r2SCAN gives CeV3O9 [P2_1/m] a volume per atom of 11 A^3/atom.

r2SCAN+U gives Cu2O(SeO3) [P4_1] a highest magnetic moment on any atom of 0.68 μ_B, a magnetization of 0.00 T and an energy gain of the FM state over the most stable alternative spin configuration of -9 meV per magnetic atom. In experiments on Cu2O(SeO3) (P213), the ordered moment is 0.61 μB (for Cu, total ordered moment per Cu, two-sublattice ferrimagnetic model, neutron powder diffraction) and the net moment is 0.143 μB/atom (at 2 K, by SQUID magnetometry, on a single crystal).

HSE06 predicts that Rb4KBaMg8Ga8(NO)F48·2H2O [P1] has a theoretical lowest direct bandgap of 2.69 eV and a theoretical energy gap including spin-orbit interaction of 2.69 eV.

r2SCAN predicts that rock-salt SrTe [Fm-3m] has a ρ of 4.74 g/cm3, a decomposition energy (negative if stable) of -338 meV/atom and an atomization energy per atom of 4.07 eV atom⁻¹. Measurements on SrTe (Fm-3m) find a density of 4.83 g/cm³ (rock-salt) and a cohesive energy of 660 kJ/mol (heats of formation).